ordered ZnTe0.25Se0.75 (#215) | DD-RSH-CAM with spin-orbit coupling | theoretical band gap: 2.45 eV
Mg(BF4)2 (#164) | HSE | theoretical band gap: 10.71 eV
NaSrCu2Sb2 (#164) | r2SCAN+rVV10 | theoretical band gap: 0.00 eV
ordered Cd0.25Zn0.75Se (#4) | r2SCAN+rVV10 | theoretical band gap: 1.65 eV; vs expt.: Cd0.25Zn0.75Se (alloy, F-43m): band gap = 2.46 eV (film, 15 K, photoluminescence)
Th2GeO6 (#68) | HSE | theoretical band gap: 6.15 eV
ScW2B4 (#71) | GGA-PBEsol | theoretical band gap: 0.00 eV
GeSiBr (#164) | HSE | theoretical band gap: 1.63 eV
CsIn(SeO3)Br2 (#2) | HSE | theoretical band gap: 4.61 eV
ordered MgSe0.5S0.5 (#33) | DD-r2SCANH with spin-orbit coupling | theoretical band gap: 5.01 eV
SrGa2P2 (P63/mmc) | HSE | theoretical band gap: 0.65 eV
AgTaO3 (#167) | HSE | theoretical band gap: 3.39 eV
zinc-blende CdS | an optimally tuned hybrid with spin-orbit coupling | theoretical band gap: 2.59 eV; vs expt.: band gap = 2.4 eV (sphalerite)